DFT results

Within CHGNet 0.3.0 (machine-learned potential), titanium dioxide (anatase) (uniaxial [110] strain of -0.5%) is found to have a volume of 11.7 Å³/atom. When unstrained TiO2 (I41/amd) is measured, the volume is 12.01 Å³/atom (diffraction).